Calculated properties

* alpha-GeSe [Pnma]: LAK calculated lowest direct bandgap 1.330 eV; vs experimental value: smallest direct gap = 1.21 eV (orthorhombic layered, 300 K, photoreflectance)
* 3R-MoS2 [R3m], sheet, 2 layers: HSE06@PBE (remark: doubtful: the step to a band edge, which was taken from another method's bands, may not hold here) calculated lowest direct bandgap 2.357 eV
* Au₂O₃ (gold(III) oxide) [Fdd2]: DFT (PBEsol) calculated lowest direct bandgap 1.185 eV
* B1 lead selenide(001) surface, 9.2 Å thick: HSE06@PBE calculated lowest direct bandgap 1.244 eV; vs experimental value: bulk PbSe (rocksalt, Fm-3m): smallest direct gap = 0.29 eV (300 K)
* Mg₂SnZn₃S₃Se₃(10-10) surface [P31m], 6.0 Å thick: HSE06@PBE calculated lowest direct bandgap 2.156 eV
* SnGeN2 [Ima2], (010) surface, 3.8 Å film: DFT (PBEsol) calculated lowest direct bandgap 1.127 eV
* GeSiO₄(100) surface [P2₁], 13.2 Å thick: optB86b-vdW calculated lowest direct bandgap 1.069 eV
* tetragonal zirconia(100) surface, 9.1 Å thick: HSEsol calculated lowest direct bandgap 4.535 eV; vs experimental value: ZrO2 (tetragonal, P42/nmc): smallest direct gap = 5.87 eV (film, nanostructure, 5 nm layers in Al2O3 nanolaminate, Al2O3 absorption subtracted, optical transmission and reflection)
* pyrite platinum diphosphide(001) surface, 11.4 Å thick: HSE06@PBE (remark: doubtful: the step to a band edge, which was taken from another method's bands, may not hold here) calculated lowest direct bandgap 0.407 eV
* zinc blende aluminum nitride(110) surface, 9.3 Å thick: RPBE calculated lowest direct bandgap 3.042 eV; vs experimental value: AlN (F-43m): smallest direct gap = 5.93 eV (film, spectroscopic ellipsometry)
* Ga2Al2P3As [Cm], (010) surface, 5.9 Å film: HSE06@PBE calculated lowest direct bandgap 1.776 eV
* WMoS4 [Cm], sheet, 2 layers: PBE0@PBE calculated lowest direct bandgap 2.946 eV; vs experimental value: bulk Mo0.5W0.5S2 (alloy, P63/mmc): smallest direct gap = 1.86 eV (300 K, A exciton transition energy, exciton binding not added)
* RbGaF₄, thin (100)-oriented layer, approximately 7 Å thick, indexed in the unit cell of the ordered structure: HSE06@PBE calculated lowest direct bandgap 7.831 eV
* BiSbTe₃ [P2/m], two-dimensional crystal, 1-layer: PBE+D3 calculated lowest direct bandgap 1.044 eV
* Mg₄ZnS₅(100) surface [C2/m], 21.2 Å thick: DFT (PBE) calculated lowest direct bandgap 1.336 eV
* GeBiSbTe₄ [R3m], two-dimensional crystal, 1-layer: r2SCAN+rVV10 calculated lowest direct bandgap 0.739 eV; vs experimental value: bulk GeBiSbTe4 (trigonal, R-3m): band gap = 0.2 eV